Calculated properties

bismuth nickelate in R3, no. 146, evaluated at temperature T = 300 K by r2SCAN+U => lattice thermal conductivity 5.3 W/(m K), isotopically pure lattice thermal conductivity 5.3 W/(m K), lattice thermal conductivity in 100 nm grains 3.1 W/(m K), lattice thermal diffusivity 1.9 mm²/s, isochoric heat capacity 2.78 MJ/(m³ K), heat capacity weighted anharmonic linewidth percent of frequency 2.4
K3Ag3As2 in R-3m, no. 166, evaluated at temperature T = 300 K by r2SCAN+rVV10 => lattice thermal conductivity 0.95 W/(m K), isotopically pure lattice thermal conductivity 0.95 W/(m K), lattice thermal conductivity in 100 nm grains 0.81 W/(m K), lattice thermal diffusivity 0.63 mm²/s, isochoric heat capacity 1.50 MJ/(m³ K), heat capacity weighted anharmonic linewidth percent of frequency 3.4
Ba2MgSe3 in Pnma, no. 62, evaluated at temperature T = 600 K by r2SCAN+rVV10 => lattice thermal conductivity 0.94 W/(m K), isotopically pure lattice thermal conductivity 0.95 W/(m K), lattice thermal conductivity in 100 nm grains 0.82 W/(m K), lattice thermal diffusivity 0.70 mm²/s, isochoric heat capacity 1.34 MJ/(m³ K), heat capacity weighted anharmonic linewidth percent of frequency 3.1
BaZn2Sb2 in Pnma, no. 62, evaluated at temperature T = 300 K by r2SCAN+rVV10 => lattice thermal conductivity (a) 0.97 W/(m K), lattice thermal conductivity (b) 2.3 W/(m K), lattice thermal conductivity (c) 1.2 W/(m K); vs observed: thermal conductivity 1.6 W/(m K) (polycrystal, p-type), thermal conductivity 1.6 W/(m K) (295 K, less the electrons' part, room-temperature lattice thermal conductivity)
V5Se4 in C2/m, no. 12, evaluated at temperature T = 300 K by r2SCAN (remark: metallic, and in good metals electrons carry most of the heat; the lattice part leaves out scattering by electrons, so may be too high) => lattice thermal conductivity (a) 5.0 W/(m K), lattice thermal conductivity (b) 11 W/(m K), lattice thermal conductivity (c) 5.7 W/(m K)
RbKHg2As2 in P-3m1, no. 164, evaluated at temperature T = 300 K by r2SCAN+rVV10 (remark: metallic, and in good metals electrons carry most of the heat; the lattice part leaves out scattering by electrons, so may be too high) => lattice thermal conductivity (a) 1.7 W/(m K), lattice thermal conductivity (b) 1.7 W/(m K), lattice thermal conductivity (c) 0.59 W/(m K)
BaZn2Si2O7 in Cmcm, no. 63, evaluated at temperature T = 300 K by r2SCAN => lattice thermal conductivity (a) 3.3 W/(m K), lattice thermal conductivity (b) 1.9 W/(m K), lattice thermal conductivity (c) 3.0 W/(m K)
CdBeTe2 in I-42d, no. 122, evaluated at temperature T = 600 K by r2SCAN+rVV10 => lattice thermal conductivity 2.8 W/(m K), isotopically pure lattice thermal conductivity 2.9 W/(m K), lattice thermal conductivity in 100 nm grains 1.6 W/(m K), lattice thermal diffusivity 2.0 mm²/s, isochoric heat capacity 1.45 MJ/(m³ K), heat capacity weighted anharmonic linewidth percent of frequency 2.2
CrZrO4 in P2/c, no. 13, evaluated at temperature T = 300 K by r2SCAN+U => lattice thermal conductivity 9.5 W/(m K), isotopically pure lattice thermal conductivity 9.6 W/(m K), lattice thermal conductivity in 100 nm grains 6.6 W/(m K), lattice thermal diffusivity 3.2 mm²/s, isochoric heat capacity 2.97 MJ/(m³ K), heat capacity weighted anharmonic linewidth percent of frequency 1.9
calcium zirconium sulfide in Pnma, no. 62, evaluated at temperature T = 300 K by r2SCAN => lattice thermal conductivity 2.6 W/(m K), isotopically pure lattice thermal conductivity 2.6 W/(m K), lattice thermal conductivity in 100 nm grains 2.1 W/(m K), lattice thermal diffusivity 1.4 mm²/s, isochoric heat capacity 1.81 MJ/(m³ K), heat capacity weighted anharmonic linewidth percent of frequency 2.1
Fe2SeS3 in Pm, at 600 K by r2SCAN => lattice thermal conductivity 13 W/(m K), isotopically pure lattice thermal conductivity 14 W/(m K), lattice thermal conductivity in 100 nm grains 10 W/(m K), lattice thermal diffusivity 4.7 mm²/s, isochoric heat capacity 2.79 MJ/(m³ K), heat capacity weighted anharmonic linewidth percent of frequency 0.59
MgSiO3 post-perovskite in Cmcm, at 600 K by r2SCAN => lattice thermal conductivity 8.7 W/(m K), isotopically pure lattice thermal conductivity 8.8 W/(m K), lattice thermal conductivity in 100 nm grains 7.8 W/(m K), lattice thermal diffusivity 1.9 mm²/s, isochoric heat capacity 4.50 MJ/(m³ K), heat capacity weighted anharmonic linewidth percent of frequency 3.5